## ZrNAt in Pmmn, #59
r2SCAN+D3(BJ) results
cell volume per atom: 25.3 Å³ per atom

## Pt₅SnP in P4/mmm, #123
GAM results
cell volume per atom: 16.0 Å³ per atom

## CuCdGe₂As₄ in I-4, #82
PET-MAD-S 1.6 (machine-learned potential) results
cell volume per atom: 23.2 Å³ per atom

## Chevrel-phase Mo₃S₄
BEEF-vdW results
cell volume per atom: 19.6 Å³ per atom
experiment: volume = 18.99 Å³/atom (diffraction)

## ScP in P6₃/mmc, #194, started as NiAs type
SOGGA results
cell volume per atom: 18.6 Å³ per atom
experiment: ScP (Fm-3m): volume = 18.74 Å³/atom (diffraction)

## TiRuNi₂Ge₂ in P4mm, #99
PET-OMat-S (machine-learned potential) results
cell volume per atom: 13.7 Å³ per atom

## C3H6NSb in C2/c, at 3 GPa
HSE06+D3(BJ) results
cell volume per atom: 9.8 Å³ per atom
experiment: C3H6NSb (C2/c) at ambient pressure: volume = 12.48 Å³/atom (173 K, diffraction)

## ZnSe in R3m, #160, +1% biaxial strain in the (0001) plane
Stillinger-Weber (force field) results
cell volume per atom: 23.0 Å³ per atom
experiment: unstrained ZnSe (F-43m): volume = 22.76 Å³/atom (diffraction)

## Mg2Ni8ZnAu in P-4m2
PBEsol results
cell volume per atom: 12.3 Å³ per atom

## Mg₂ZrTiO₆ in R3, #146, +1% biaxial strain in the (11-20) plane
r2SCAN results
cell volume per atom: 10.9 Å³ per atom

## Zr₂O in P-3m1, #164
r2SCAN results
cell volume per atom: 16.1 Å³ per atom

## Au₂AgSn₄ in R-3m, #166, at 6 GPa
r2SCAN results
cell volume per atom: 22.5 Å³ per atom